Formula; Symmetry; Case; Method; Remark; Result; expt.
AgMoFr2Br6; Fm-3m; rubidium-on-francium substitution, site fraction 1/8; r2SCAN; -; substitutional energy 0.13 eV; -
TiSi2C3; P3m1; (11-20) surface, 7.8 Å film; PBEsol; -; calculated Eg 0.57 eV; -
MnAg3F7; Cm; (010) face, film 10.6 angstroms in thickness; HSE03; doubtful: this k-mesh is coarse for a metal; ionization potential (IP) 6.84 eV; -
Al2SiSe; I-42d; phosphorus-on-silicon substitution, site fraction 1/8; PBEsol; -; substitutional energy -0.67 eV; -
Bi3SbGa2Te9; Cm; nanosheet, 2 layers thick; r2SCAN; doubtful; CBM depth below vacuum 4.65 eV; -
In8Bi7P; Imm2; -; r2SCAN; -; P–neighbour distance averaged over the 4 closest atoms 2.662 Å; -
Zn6Ni5Co; Cmmm; (010) face, film 11.6 angstroms in thickness; PBEsol; -; N(E) within ~0.2 eV of EF 0.535 states/eV per atom; -
CaF2; Fm-3m; oxygen-on-fluorine substitution, with 12.5% oxygen; rMS-RPBEl; -; "M_tot per cell 1 μ_B; largest on-site spin moment 0.705 μ_B"; -
InZnMg3; C2/m; (110) face, film 8.1 angstroms in thickness; HSE06; -; calculated Eg 0.00 eV; -
Mo5V; Cmmm; (100) face, film 8.8 angstroms in thickness; PBEsol; -; surface energy γ 3.13 J/m²; -
TaSn; P213; (001) surface, 10.8 Å film; PBEsol; -; calculated Eg 0.00 eV; -
ordered ScTe0.25Se0.75; Pm-3m; -; PBEsol; -; N(E) within ~0.4 eV of EF 0.647 states/eV per atom; -
PdSe; P42/mmc; arsenic-on-selenium substitution, with 12.5% arsenic; r2SCAN; -; N(E) within ~0.4 eV of EF 0.516 states/eV per atom; -
Ni5CoPdMn; Amm2; -; r2SCAN; -; Co–neighbour distance averaged over the 12 closest atoms 2.535 Å; -
MoTiSe4; Cm; nanosheet, 3 layers thick; vdW-DF3-opt2; -; N(E) within ~0.2 eV of EF 0.602 states/eV per atom; -
PbCa4Te5; I4/mmm; (001) face, film 15.8 angstroms in thickness; r²SCAN+rVV10; -; ionization potential (IP) 4.45 eV; -
Ag2CdP2S6; C2/c; -; HLE17; doubtful; directionally averaged hole effective mass (harmonic mean) 1.689 m₀; -
Ag2BaBSe4; I-42m; -; rev-vdW-DF2; -; N(E) within ~0.4 eV of EF 0.346 states/eV per atom; -
fluorite-type UN2; -; -; PBEsol; -; mean atomic volume 11.9 A^3/atom; volume 12.48 Å³/atom (diffraction)
Al2Ga2RhRu3Ta4; Imm2; -; HSE06; doubtful: the cell and its end members may not have kept one structure; ΔH_mix relative to Ta2Rh2GaAl (P-6m2) and Ta2Ru2GaAl (P-6m2) -13.79 meV per atom; -
BiAuSr2; -; thin film exposing the (110) face, thickness of about 8 Å, with substitution of the outermost Bi by As; LDA; -; CBM depth below vacuum 3.07 eV; -
RuSc6P2; P31m; neutral hydrogen interstitial defect, 27-atom simulation cell; PBEsol; -; N(E) within ~0.4 eV of EF 0.945 states/eV per atom; -
Sc4TiSb5; I4/mmm; (001) surface, 14.4 Å film; PBEsol; -; N(E) within ~0.2 eV of EF 0.367 states/eV per atom; -
YSr2S3; P-3m1; neutral sulfur vacancy (next to 6 Sr), 24-atom supercell, elemental reference states; SOGGA; doubtful: it includes the strain energy of another functional's geometry; energy of formation 4.56 eV; -